Computed values

| Compound | Symmetry | Case | Functional | Remark | Result | experiment |
|---|---|---|---|---|---|---|
| tetragonal GeSe2 | I-42d | - | GGA-PBEsol | - | m_e* 0.54 m₀ | - |
| cubic Pd3Sn | Fm-3m | - | HSE | - | atomic volume 16.1 A^3/atom | Pd3Sn (Pm-3m): volume 15.71 Å³/atom (diffraction) |
| orthorhombic LaAlC | Cmcm | - | LDA | doubtful: it includes the strain energy of another functional's geometry | formation energy -0.23 eV atom⁻¹ | - |
| rhombohedral AgIn2Cl7 | R-3m | - | CAM-B3LYP | - | calculated minimum vertical band gap 4.687 eV | - |
| Al3TeSe2 | C2/m | - | TASK | - | calculated E_gap 2.54 eV | - |
| cubic MgPtNiIn | F-43m | - | PET-OMat-S (machine-learned potential) | - | formation energy -0.44 eV atom⁻¹ | - |
| trigonal BaSrCo4O8 | P-31m | - | PET-OMat-S (machine-learned potential) | not the ground state | lowest optical phonon frequency at Γ (imaginary shown as negative) -44.38 cm-1 | - |
| Ti2Fe2Rh2AlGa | P-4m2 | - | GGA-PBEsol | - | compression modulus 217 GPa | - |
| tetragonal Ti2Ag | I4/mmm | uniaxial strain ∥ [001]: -2.25%, transverse dimensions constant | EAM (force field) | - | strain energy E_s 3.448 meV atom⁻¹; uniaxial tensile stress (negative in compression) -2.861 GPa | - |
| orthorhombic Hf2ZrVN4 | Pmmm | pressurized to 12 GPa | MACE-MPA-0 (machine-learned potential) | - | atomic volume 10.8 A^3/atom | - |
| hexagonal TaC2 | P6/mmm | - | SCAN | - | formation energy 1.45 eV atom⁻¹ | - |
| rhombohedral GaAsO3 | R3m | - | PBEsol0+SOC | - | calculated E_gap 5.38 eV | - |
| cubic MoRhCoCu | F-43m | - | HSE | not the ground state | lowest optical phonon frequency at Γ (imaginary shown as negative) 159.2 cm-1 | - |
| tetragonal TiZnMg2 | P4/mmm | - | SevenNet-l3i5 (machine-learned potential) | - | compression modulus 63 GPa | - |
| 1T-PdSe2 | - | +1% [1-100] uniaxial strain | r²SCAN | - | optical reflectivity at a wavelength of 589 nm 65.07 %; n at 589 nm 3.223; extinction coefficient at 589 nm 4.368; n at 193 nm 1.451; extinction coefficient at 193 nm 0.667 | - |
| La2PtAs2 | P63/mmc | -3% biaxial strain in the (0001) plane | N12 | - | atomic volume 23.8 A^3/atom | - |